compound & symmetry & system & method & remark & result & measured \\
\hline
CdO & P63/mmc & - & PBEsol & - & V/N 13.0 Å³/atom & CdO (Fm-3m): volume 12.94 Å³/atom (diffraction) \\
C2H8BrN & C2/m, no. 12 & - & r2SCAN+D4 & - & electron effective mass 0.92 mₑ & - \\
Ru2Te & P63/mmc, no. 194 & - & PBEsol & - & V/N 17.3 Å³/atom & - \\
GaAgMgBa & R3m, no. 160 & at 3 GPa & PBEsol & - & V/N 25.4 Å³/atom & - \\
Ag2CuTiSe4 & I-4 & - & PBEsol & - & V/N 23.6 Å³/atom & - \\
GaFe2C & P-6m2, no. 187 & under biaxial strain of -2% in the (10-10) plane & PBEsol & - & theoretical energy band gap 0.00 eV & - \\
Pb5CdSeTe5 & P3m1 & -2.4% biaxial strain in the (0001) plane, other dimensions held & GLLB-SC & - & directionally averaged hole effective mass (harmonic mean) 0.191 mₑ & - \\
Hg4Zn2SSe5 & P3m1, no. 156 & - & MVS & - & theoretical energy band gap 0.81 eV & - \\
BaRb2SiSe4 & I-42m, no. 121 & - & HSEsol & - & theoretical lowest direct bandgap 3.190 eV & - \\
Na3Sr3Sb2Bi & P-62m & - & LDA & - & directionally averaged hole effective mass (harmonic mean) 0.218 mₑ & - \\
Sn2V12SiGe & Fm-3, no. 202 & - & PET-OMat-S (machine-learned potential) & - & lowest optical-branch frequency at the BZ center (negative for an imaginary mode) 112.3 cm-1 & - \\
Mo5Ti3 & P4/mmm, no. 123 & - & PET-MAD-S 1.6 (machine-learned potential) & - & Hill shear modulus 55.10 GPa; VRH-averaged elastic modulus E 148.1 GPa; total energy with respect to the Cmmm structure -46.67 meV per atom; Poisson's ratio (Hill) 0.344; speed of sound (longitudinal, polycrystalline) 5.343 km s⁻¹; S-wave velocity of the polycrystalline material 2.608 km s⁻¹ & - \\
Mg2PdAl & P4/mmm & - & HSE06 & - & theoretical energy band gap 0.00 eV & - \\
La3MgO & Pmmm, no. 47 & - & optB86b-vdW & - & V/N 26.8 Å³/atom & - \\
Ag2BeGeTe3S & P1, no. 1 & - & MACE-MPA-0 (machine-learned potential) & - & lowest optical-branch frequency at the BZ center (negative for an imaginary mode) 34.08 cm-1 & - \\
CaIrIn & Pnma & - & PBEsol & - & Debye temperature from elastic constants 221.1 K & - \\
Si4GeSn3 & P3m1 & - & N12 & - & V/N 25.1 Å³/atom & - \\
IrCrTe & Cmcm, no. 63 & at 6 GPa & r2SCAN+rVV10 & - & theoretical energy band gap 0.00 eV & - \\
molybdenum diphosphide & C2/m, no. 12 & -1.2% [001] uniaxial strain & r2SCAN+SOC & - & average DOS within approximately ±0.2 eV of the Fermi level 0.242 states/eV per atom; strain energy 2.266 meV per atom; tension-positive uniaxial stress -3.848 GPa & - \\
Al5Ni4Ti & P4/mmm, no. 123 & under biaxial strain of -2% in the (001) plane & PBEsol & - & V/N 12.4 Å³/atom & - \\
MoLu6O12 & R-3, no. 148 & in the Sc6MoO12 lattice & PBEsol & - & elastic modulus C33 402.0 GPa; elastic modulus C44 89.21 GPa; Poisson's ratio (Hill) 0.350; speed of sound (longitudinal, polycrystalline) 6.006 km s⁻¹; S-wave velocity of the polycrystalline material 2.884 km s⁻¹; Debye temperature from elastic constants 432.3 K & - \\
In2AuAg3Ba3 & Cm, no. 8 & under biaxial strain of -0.5% in the (100) plane & LDA & - & average DOS within approximately ±0.2 eV of the Fermi level 0.657 states/eV per atom & - \\
RbCdBiBr6 & P312 & - & r2SCAN & - & elastic modulus C33 10.28 GPa; elastic modulus C44 5.71 GPa; Poisson's ratio (Hill) 0.332; speed of sound (longitudinal, polycrystalline) 2.113 km s⁻¹; S-wave velocity of the polycrystalline material 1.060 km s⁻¹; Debye temperature from elastic constants 104.5 K & - \\
PbSnBeSe3 & I4mm & - & r2SCAN & - & density 6.176 g/cc; mean NN distance 2.433 Å; cell length a 4.216 Å; c-axis lattice parameter 17.30 Å; mean bond length between the Be site and its 2 nearest neighbours 2.195 Å & - \\
SnAg2SSe2 & Cmc21, no. 36 & - & rSCAN & doubtful: it includes the strain energy of another functional's geometry & E_f -0.30 eV atom⁻¹ & - \\
LuYH2O2S2 & Pm, no. 6 & - & r2SCAN & - & directionally averaged hole effective mass (harmonic mean) 1.005 mₑ; median optical transition energy E_med 7.253 eV & - \\
TaMoCo4Al2 & P4/mmm & - & r2SCAN+SOC & - & average DOS within approximately ±0.2 eV of the Fermi level 0.298 states/eV per atom; maximum site-projected spin moment 1.242 μ_B; highest atom-resolved orbital moment m_L in absolute value 0.041 μ_B & - \\
AgRhSe2 & R-3m & - & MACE-MPA-0 (machine-learned potential) & without LO-TO splitting & highest-frequency Γ mode without LO–TO splitting 166 cm-1 & - \\
SnTa4C2Se & P-6m2, no. 187 & - & r2SCAN & - & cell length a 3.344 Å; c-axis lattice parameter 12.64 Å; density 12.83 g/cc; mean NN distance 2.364 Å; smallest first-neighbour distance of carbon 2.197 Å; longest C bond length in the first coordination shell 2.206 Å & - \\
Ca4HfPtO8 & P2/m & -4.5% biaxial strain in the (010) plane, other dimensions held & PBEsol & - & optical absorption threshold at 10 per micron 3.530 eV; 589 nm reflectivity 16.77 %; real part of the complex refractive index at 589 nm 2.386; extinction coefficient k at 589 nm 0.023; real part of the complex refractive index at 193 nm 2.512; extinction coefficient k at 193 nm 1.051 & - \\
FePd4Mg5 & P4/mmm, no. 123 & - & MACE-MPA-0 (machine-learned potential) & doubtful: it relaxed to a cell whose proportions differ from the given one's by over 8% & bulk modulus 82 GPa & - \\
PbMn2Cl6 & P-31m & - & HSE06 & - & maximum site-projected spin moment 4.556 μ_B & - \\